Within GW (G0W0 from PBE), 2H-Si0.5Ge0.5 is found to have a calculated band gap of 0.84 eV. In the lab, Si0.5Ge0.5 (alloy, amorphous) shows an optical gap of 1.45 eV (film, hydrogenated a-Si,Ge:H, about 50 at.% Ge, glow discharge, Tauc plot).
Ag3Bi2Ca3P (space group P-6) was studied in DFT (LDA), where its ΔHf equals -0.70 eV/atom.
Within MACE-MPA-0 (machine-learned potential), CuInSe2 (space group Amm2) is found to have a polycrystalline shear modulus in the Voigt-Reuss-Hill approximation of 14.75 GPa, a Hill-averaged Young's modulus of 39.99 GPa, a frequency of the highest optical mode at Γ in the computed cell of 208.1 cm⁻¹, a total energy with respect to the I-42d-ordered phase of 55.28 meV atom⁻¹, a Voigt-Reuss-Hill Poisson ratio ν_VRH of 0.356 and an aggregate compressional wave velocity VP of 3.465 km/s. Measurements on CuInSe2 (I-42d) find a shear modulus of 21.81 GPa (polycrystal, 295 K, from pulse-echo speeds of sound) and a Poisson's ratio of 0.35 (polycrystal, 295 K, from pulse-echo speeds of sound). Measurements on CuInSe2 (chalcopyrite, I-42d) find a Young's modulus of 68.8 GPa (ultrasound). Measurements on CuInSe2 (diamond-like, I-42d) find a longitudinal speed of sound of 3.77 km/s (literature experiment).
spinel Cr2MnS4 was studied in HSEsol (remark: not the ground state), where its calculated band gap equals 1.92 eV.
InGa6YN8 (space group P-42m) was studied in PET-MAD-S 1.6 (machine-learned potential), where its min. optical phonon freq. at Γ (imag. as negative) equals 115.3 cm⁻¹.
Fe2MnNi3 (space group C2/m) (-3% uniaxial strain along [100]) was studied in DFT (PBEsol), where its net magnetic moment μ equals 1.24 μ_B/atom.
ordered Ta0.5Nb0.5C (space group P-6m2) (-1.5% biaxial strain in the (0001) plane) was studied in PET-MAD-S 1.6 (machine-learned potential), where its average volume per atom equals 11.4 Å3/atom.
Within DFT (LDA), CaGe2 (space group Cmmm) (remark: doubtful) is found to have a ⟨vF⟩ of 7.561 10⁵ m/s.
Au2Mn (space group I4/mmm) (at 10 GPa) was studied in DFT (LDA), where its net magnetic moment μ equals 1.30 μ_B/atom. Measurements on Au2Mn (tetragonal, I4/mmm) at ambient pressure find a saturation moment per atom of 1.13 μB (in a saturating field, field-induced ferromagnetic state, fields up to 300 kOe, pulsed-field magnetization).
Within GW (G0W0 from LDA), InP is found to have a calculated Eg (direct) of 1.039 eV. As measured, InP (F-43m) has a band gap of 1.35 eV (cubic (-43m)).
P4Si3 (space group Fd-3m) was studied in MS2 (remark: doubtful), where its mean density of states in a window of roughly ±0.4 eV centred on EF equals 0.224 states/eV per atom.
Within DFT (PBEsol), CaMn4O8 (space group R-3m) is found to have a unit-cell edge length a of 5.610 Å, a c-axis lattice parameter of 16.65 Å, a density ρ of 4.257 g cm⁻³, a mean NN distance of 1.945 Å, a minimum first-shell coordination distance d_min of O of 1.896 Å and a maximum distance from O to its first-shell neighbors of 1.934 Å.
AlGaLaO6Y (space group R3) (-3% biaxial strain in the (0001) plane) was studied in DFT (PBEsol), where its calculated Eg (direct) equals 4.913 eV.
O6PbSnTiZr (space group Pmm2) was studied in HSE03 (remark: doubtful: the step to a band edge, which was taken from another method's bands, may not hold here), where its calculated band gap equals 2.46 eV.
A 2D sheet of As3GaIn2Se6Te3 (on the lattice of Sb3In2GaSe6Te3) was studied in DFT (PBE) (remark: doubtful), where its electron affinity equals 4.15 eV.
Within DFT (r2SCAN), Co3Mn2Pt3 (space group Pmm2) (on the lattice of Mn2Co3Ni3) (remark: doubtful: it relaxed to a cell whose proportions differ from the given one's by over 8%) is found to have a net magnetic moment μ of 1.60 μ_B/atom.
Hf2O9Sr3Zr (space group P4/mmm) (-2.25% biaxial strain in the (110) plane) was studied in DFT (r2SCAN), where its relative change in the (110) interplanar spacing equals 1.595 %.
Within WC, BiCuLi2 (space group Fm-3m) (at 4 GPa) is found to have a mean density of states in a window of roughly ±0.2 eV centred on EF of 0.319 states/eV per atom and a ⟨vF⟩ of 7.654 10⁵ m/s.
Na2HgGeO4 (space group Pmm2) was studied in DFT (PBE), where its average volume per atom equals 12.7 Å3/atom.
Within PBEsol0, La3N3O4Ti2 (space group I-4m2) (-1.5% uniaxial strain along [001]) is found to have a calculated band gap of 2.85 eV.
ordered W0.6Mo0.4Si2 (space group C2/m) (+1% uniaxial strain along [001]) was studied in DFT (PBEsol), where its average volume per atom equals 13.4 Å3/atom.
Within DFT (PBEsol), quartz (O2Si) (space group P3_221) is found to have an effective mass of electrons of 0.50 m_e. Experiment gives O2Si (amorphous) an electron mass of 0.5 m_e (film, tunnelling effective mass, thermally grown thin oxide, Fowler-Nordheim tunnelling).
Within PBE+D3(BJ), Mo2ReS8Ti (space group P3m1) is found to have a unit-cell edge length a of 3.195 Å, a c-axis lattice parameter of 23.64 Å, a density ρ of 5.422 g cm⁻³, a mean NN distance of 2.399 Å, a minimum first-shell coordination distance d_min of Re of 2.383 Å and a maximum distance from Re to its first-shell neighbors of 2.393 Å.
Within DFT (r2SCAN), B20 NiSi (space group P2_13) is found to have an average volume per atom of 11.1 Å3/atom. Measurements on NiSi (Pnma) find a volume of 12.09 Å³/atom (diffraction).